r2SCAN predicts that Zr6Nb30C24S (Cm) (no spin) has a formation energy of -0.63 eV/atom.
HSE06 gives CaLiN (P4_2/mmc) a formation energy of -0.62 eV/atom. In the lab, CaLiN (Pnma) shows a formation enthalpy of -217 kJ/mol (powder, high-temperature oxide melt drop solution calorimetry).
r2SCAN predicts that AuO (C2/m) has a formation energy of -0.08 eV/atom.
r2SCAN gives Nb4VS8 (P63/mmc) a formation energy of -1.37 eV/atom.
r2SCAN predicts that Zn3Al2Te6 (C2) has a formation energy of -0.56 eV/atom.
PBEsol gives Rh2Sn (Pnma) a formation energy of -0.37 eV/atom.
r2SCAN gives Ge2HfNi3 (C2/m) a formation energy of -0.49 eV/atom.
r2SCAN gives AgO6SbTe (P-31c) a formation energy of -1.08 eV/atom.
r2SCAN+rVV10 gives InPr2Te (R-3m) a formation energy of -1.12 eV/atom.
r2SCAN+rVV10 gives Ni2Se3Ta (P2_1/m) a formation energy of -0.60 eV/atom.
r2SCAN predicts that As3LaNi5 (Cmcm) has a formation energy of -0.63 eV/atom.
r2SCAN+rVV10 predicts that Se2SnY3 (C2/c) has a formation energy of -1.71 eV/atom.
r2SCAN gives Ag2GeS4Sr (I-42m) a formation energy of -0.88 eV/atom.
r2SCAN predicts that Li2BeSiO4 (C2221) has a formation energy of -2.82 eV/atom.
r2SCAN predicts that Ca2NbO6Y (P2_1/c) has a formation energy of -3.40 eV/atom.
r2SCAN gives Al9Nb3Ti4 (P4/mmm) a formation energy of -0.40 eV/atom.
r2SCAN+rVV10 gives CuKTe3Zr (P2_1/m) a formation energy of -0.94 eV/atom.
HSE06 gives zircon-type LuVO4 (I41/amd) a formation energy of -3.10 eV/atom.
r2SCANh predicts that YIn8Ga16Al7O48 (C2) has a formation energy of -2.33 eV/atom.
r2SCANh predicts that CuGa12In8La11O48 (P1) has a formation energy of -2.60 eV/atom.
r2SCAN+rVV10 gives FePdSb6 (C2/m) a formation energy of -0.14 eV/atom.
r2SCAN predicts that Bi14CrO24 (P1) has a formation energy of -1.37 eV/atom.
r2SCAN predicts that YTa3N6 (Pmc21) has a formation energy of -1.25 eV/atom.
HSE06 predicts that BaY2PdO5 (P4/mbm) has a formation energy of -2.80 eV/atom.
r2SCAN+rVV10 gives Cs4MgF6 (R-3c) a formation energy of -3.21 eV/atom.
r2SCAN predicts that HfPd9Sn2 (P4/mmm) has a formation energy of -0.64 eV/atom.
r2SCAN gives tetragonal SeTl a formation energy of -0.38 eV/atom. When SeTl (I4/mcm) is measured, the formation enthalpy is -14.65 kcal/mol (298 K).
r2SCAN+U gives Ca8La8MnFe8Sn7O48 (P1) a formation energy of -2.69 eV/atom.
r2SCAN+rVV10 predicts that spinel CdS4Y2 has a formation energy of -1.95 eV/atom.
OFR2 predicts that hexagonal NbSi2 has a formation energy of -0.52 eV/atom. Experiment gives NbSi2 (P6222) a formation enthalpy of -32.1 kcal/mol, or -0.464 eV/atom (298 K).
r2SCAN gives HfMoNb2 (Immm) a formation energy of -0.06 eV/atom.
r2SCAN gives FeLiP (P4/nmm) a formation energy of -0.60 eV/atom.